DFT results

1. trigonal Y₃Sc₂InN₆ (yttrium scandium indium nitride) [P3m1, #156]: DFT-PBEsol (remark: doubtful) static dielectric constant 65
2. tetragonal PdAgSn₄ intermetallic [P4/mmm, #123]: OFR2 density of states within about 0.4 eV of the Fermi level 0.456 states/eV per atom
3. CaIrO3-type magnesium metagermanate, under biaxial strain of +0.5% in the (100) plane: DFT (r2SCAN) volume 9 Å³/atom [measured: unstrained MgGeO3 (C2/c): volume = 10.88 Å³/atom (293 K, diffraction)]
4. GeSi3 [I-42d], -3% uniaxial strain along [100]: Tersoff (force field) volume 20 Å³/atom